First-principles data

Ge5Te6 in C2/m by r2SCAN => G 14 GPa, Young's modulus (Y) 38 GPa
chalcopyrite CuGaTe2 in I-42d, no. 122 by r2SCAN => G 28 GPa, Young's modulus (Y) 72 GPa [measured: Young's modulus = 60.4 GPa (chalcopyrite, ultrasound)]
Rh7B3 in P63mc by r2SCAN => G 69 GPa, Young's modulus (Y) 190 GPa
HgIn4Te3 in I-42m by r2SCAN+rVV10 => G 7 GPa, Young's modulus (Y) 20 GPa
tetragonal CuHg2GaS4 in I-42m, no. 121 by r2SCAN+rVV10 => G 20 GPa, Young's modulus (Y) 56 GPa
Li2Ag7Ga3 in I4/mmm by r2SCAN => G 24 GPa, Young's modulus (Y) 67 GPa
Co2RuGa in Fm-3m by r2SCAN => G 86 GPa, Young's modulus (Y) 226 GPa
monoclinic Nd4AsTe3 in C2/m, no. 12 by r2SCAN+rVV10 => G 34 GPa, Young's modulus (Y) 87 GPa
orthorhombic TmSc2Bi in Cmcm, no. 63 by r2SCAN => G 37 GPa, Young's modulus (Y) 94 GPa
Sm3Mg2In in P-3m1 by r2SCAN => G 24 GPa, Young's modulus (Y) 61 GPa
tetragonal Ca2PdGa7 in P-4m2, no. 115 by PBEsol => G 21 GPa, Young's modulus (Y) 56 GPa
monoclinic Be2GeSiN4 in Pc, no. 7 by r2SCAN+rVV10 => G 172 GPa, Young's modulus (Y) 410 GPa
InSiSb in Imm2 by r2SCAN+rVV10 => G 30 GPa, Young's modulus (Y) 77 GPa
γ-Li2BeSiO4 by r2SCAN => G 70 GPa, Young's modulus (Y) 174 GPa
triclinic Cu5Cr2O10 in P-1, no. 2 by r2SCAN+U => G 35 GPa, Young's modulus (Y) 90 GPa
monoclinic MoMn3B4 in Pm, no. 6 by r2SCAN => G 183 GPa, Young's modulus (Y) 438 GPa
trigonal Y3RuCu2 in P-3m1, no. 164 by r2SCAN => G 38 GPa, Young's modulus (Y) 100 GPa
PtSi3P2 in P1 by r2SCAN+rVV10 => G 92 GPa, Young's modulus (Y) 225 GPa
tetragonal ordered Hf0.2Zr0.8N in I4/m, no. 87 by r2SCAN => G 158 GPa, Young's modulus (Y) 396 GPa
In5Bi3 in I4/mcm by r2SCAN+rVV10 => G 7 GPa, Young's modulus (Y) 20 GPa
trigonal MgAl2S4 in P-3m1, no. 164 by r2SCAN+rVV10 => G 25 GPa, Young's modulus (Y) 62 GPa
GaP by r2SCAN => G 58 GPa, Young's modulus (Y) 142 GPa [measured: shear modulus = 55.3 GPa (isotropic average of measured elastic constants), Young's modulus = 142 GPa]
monoclinic KNiSbO4 in Cm, no. 8 by r2SCAN+U => G 37 GPa, Young's modulus (Y) 95 GPa
monoclinic Pb2As3O6Br in P2_1/m, no. 11 by r2SCAN+rVV10 => G 15 GPa, Young's modulus (Y) 39 GPa